Computed values

hexagonal TaHfSe4 (P-6m2) by PBE+D3(BJ) => incompressibility 46 GPa
cubic CsLiMoS4 (F-43m) by SCAN => conduction-band effective mass 2.98 m_e
monoclinic MgGaSe2I (P2/m) by PBE => volume 28.9 A^3/atom
tetragonal EuBi3 (P4/mmm), on the lattice of EuSn3 by PBEsol => computed bandgap 0.00 eV
3R-MoSSe (R3m) by LDA => volume 18.2 A^3/atom
cubic InS (Fm-3m), on the lattice of InSe by PBEsol => density of states within about 0.2 eV of the Fermi energy 0.542 states/eV per atom
trigonal AuCuSn2 (P3m1) by PBE => volume 21.4 A^3/atom
monoclinic In2GaAl2Sb5 (Cm), -4.5% biaxial strain in the (001) plane, other dimensions held by rSCAN => reciprocal of the direction-averaged inverse hole effective mass 0.154 m_e, total energy per atom referenced to zero strain 52.32 meV/atom, ⟨σ_∥⟩ (tension positive) -6.469 GPa
hexagonal Ce (P63/mmc) by PBEsol => cell length c 5.702 Å, ρ_calc 9.940 g/cm^3 [observed: Ce (Fm-3m): density = 6.77 g/cm³ (298 K)]
CaC2-type LaC2 by LDA => volume 16.1 A^3/atom [observed: volume = 16.95 Å³/atom (diffraction)]
MgGeN2 (R3m) by PET-OMAD-S (machine-learned potential) => frequency of the lowest Γ-point optical mode (negative values denote imaginary frequencies) 134.7 1/cm
tetragonal NbO2 (I41/amd) by PBEsol => volume 11.6 A^3/atom [observed: NbO2 (I41/a): volume = 11.69 Å³/atom (diffraction)]
InB4Sb5 (Cm) by LDA => density of states within about 0.2 eV of the Fermi energy 0.099 states/eV per atom
monoclinic CdHg2S3 (Cm) by PET-OMAD-S (machine-learned potential) => volume 25.1 A^3/atom
trigonal TiSSe (P-3m1) by LDA => density of states within about 0.2 eV of the Fermi energy 0.286 states/eV per atom
Ta2WMoC4 (Amm2), +3% biaxial strain in the (010) plane, other dimensions held by r²SCAN+SOC => density of states within about 0.2 eV of the Fermi energy 0.606 states/eV per atom